We ran PET-OMAD-S (machine-learned potential) on tetragonal ScAg<sub>2</sub> (I4/mmm, no. 139) and found that its volume per atom is 18 A^3/atom. We ran PBE on O3-NaRhO<sub>2</sub> (+2% isotropic strain within the (0001) plane) and found that its volume per atom is 11 A^3/atom. When unstrained NaRhO2 (R-3m) is measured, the volume is 10.75 Å³/atom (diffraction). When tetragonal GaAl<sub>2</sub>SbAs<sub>2</sub> (I-4m2, no. 119) is calculated with PBEsol, the conduction-band effective mass is 0.07 m_e. When rutile GeO2 (P42/mnm) is calculated with r2SCAN+D3(BJ), the reciprocal of the direction-averaged inverse hole effective mass is 1.292 m_e. When tetragonal InAl<sub>2</sub>P<sub>3</sub> (I-4m2, no. 119) (at the lattice parameters of InAl<sub>2</sub>As<sub>3</sub>) is calculated with PBEsol, the conduction-band effective mass is 0.11 m_e. We ran PBEsol on Hf2CB (R-3m) and found that its bulk resistivity at room temperature is 10 uOhm cm. We ran PBE+D3 on zinc-blende cadmium(II) telluride (F-43m, no. 216) (under an applied pressure of 2 GPa) and found that its conduction-band effective mass is 0.07 m_e. Measurements on CdTe (zincblende, F-43m) at ambient pressure find an electron mass of 0.096 m_e (298 K). When trigonal Al<sub>3</sub>PAs<sub>2</sub> (P3m1, no. 156) (-1% isotropic strain within the (10-10) plane) is calculated with PET-OMat-S+D3(BJ) (machine-learned potential), the direction-averaged lattice contribution to the thermal conductivity at 300 K is 47.64 W m-1 K-1, the κ<sub>L</sub> (⊥ c, 300 K) is 52.34 W m-1 K-1, the κ<sub>L</sub>,c(300 K) is 38.26 W m-1 K-1 and the isotropic average of the lattice thermal conductivity tensor at 300 K in the absence of isotopic disorder is 47.64 W m-1 K-1.